Calculated properties

- cubic Ru2Si (space group Fm-3m): PBEsol+DMFT largest paramagnetic-state d-shell local moment at long times 0.192 μB, maximum short-time (τ = 0) d-shell moment 1.516 μB, quasi-particle mass in units of the bare band mass 1.272
- Al8N2P4SbAs (space group Amm2), -2.25% uniaxial strain along [001], other dimensions held: M11-L theoretical E_gap 0.29 eV
- triclinic C6H5NO2 (space group P-1), P = 2 GPa: r²SCAN+D3(BJ) (remark: doubtful: two programs disagree under rVV10) atomic volume 8.3 Å3/atom; vs measured: C6H5NO2 (P-1) at ambient pressure: volume = 9.91 Å³/atom (295 K, diffraction)
- orthorhombic indium antimonide (space group Cmcm), biaxial ε∥ = -1%, (100) plane: DFT-LDA theoretical E_gap 0.00 eV; vs measured: unstrained InSb (F-43m): band gap = 0.17 eV (298 K, direct)
- tetragonal In2AlSe4 (space group I-4), biaxial ε∥ = +1.5%, (001) plane: GGA-PBEsol atomic volume 28.3 Å3/atom
- rhombohedral CaPt4In2Sn (space group R-3m): PET-OMat-S (machine-learned potential) (remark: doubtful: it relaxed to a cell whose proportions differ from the given one's by over 8%) enthalpy of formation -0.54 eV per atom
- β-silicon nitride, -2.4% uniaxial deformation along [0001]: PET-OMat-S (machine-learned potential) atomic volume 10.5 Å3/atom; vs measured: unstrained Si3N4 (P63/m): volume = 10.39 Å³/atom (150 K, diffraction)
- monoclinic C4H4FN3O (space group P21/c), P = 6 GPa: DD-r²SCANH theoretical E_gap 5.74 eV
- triclinic Li4H16PN3C4O12 (space group P1): r²SCAN+rVV10 (remark: doubtful: it includes the strain energy of another functional's geometry) enthalpy of formation -0.78 eV per atom
- rhombohedral Pb4CdS2Se3 (space group R-3m): HSE theoretical lowest direct bandgap 0.922 eV, harmonic average of the effective mass of holes over crystal directions 0.216 m_0, GH 23.30 GPa, VRH-averaged elastic modulus E 61.48 GPa, c11 84.59 GPa, c12 43.65 GPa
- InAlBi2 (space group Pmn21): MACE-MPA-0 (machine-learned potential) relative energy vs. I-42d ordering 4.699 meV/atom
- orthorhombic Sn4PbSi3 (space group Amm2), cell parameters taken from Sn4GeSi3: r²SCAN mean distance to the closest neighbouring atom 2.529 angstrom, average of the 4 shortest interatomic distances from the Pb site 2.734 angstrom
- tetragonal ZrTaNi2Ge4 (space group P4mm): GGA-PBEsol atomic volume 15.1 Å3/atom
- triclinic C14H10N4Se4 (space group P-1), P = 1 GPa: HSE06+D3(BJ) DOS within ~0.4 eV of EF 0.109 states/eV per atom
- rhombohedral Ga4AlBN6 (space group R3): r²SCAN+rVV10 average electron effective mass 0.26 m_0
- tetragonal Sr4ZnO5 (space group I4/m): rigid-ion Morse (force field) bulk modulus B 81 GPa
- NiAs-type magnesium telluride, biaxial ε∥ = +4.5%, (0001) plane: r²SCAN harmonic average of the effective mass of holes over crystal directions 0.301 m_0, total energy per atom referenced to zero strain 33.25 meV/atom, average in-plane stress (σxx + σyy)/2 (tensile > 0) 4.216 GPa
- orthorhombic Ti5NbCu6 (space group Immm): r²SCAN calculated density 6.910 g/cm^3, mean distance to the closest neighbouring atom 2.548 angstrom, lattice parameter a 4.289 angstrom, unit-cell parameter b 6.457 angstrom, cell length c 12.38 angstrom, average of the 13 shortest interatomic distances from the Cu site 2.774 angstrom
- tetragonal Sc4Pt3Zn (space group P4/mmm), biaxial ε∥ = -0.8%, (001) plane: SG4 atomic volume 17.3 Å3/atom
- hexagonal close-packed ruthenium, +1.6% biaxial (0001) strain at constant perpendicular cell length: sX-LDA DOS within ~0.2 eV of EF 0.687 states/eV per atom, average band velocity magnitude at EF 8.594 10⁵ m/s
- LuInCl6 (space group C2/m): HSE06+D3 calculated density 3.594 g/cm^3, mean distance to the closest neighbouring atom 2.547 angstrom, lattice parameter a 12.50 angstrom, unit-cell parameter b 11.42 angstrom, cell length c 6.613 angstrom, lattice angle β of the conventional cell 100.3 deg
- monoclinic Sr2BiSbO4BrCl (space group Pm), P = 2 GPa: TPSS harmonic average of the effective mass of holes over crystal directions 1.441 m_0
- monoclinic PbCdSn2Te4 (space group P2/m): r²SCAN-L atomic volume 32.1 Å3/atom
- monoclinic GaAl3N2As2 (space group Cm), biaxial ε∥ = -0.5%, (010) plane: HSE theoretical lowest direct bandgap 0.767 eV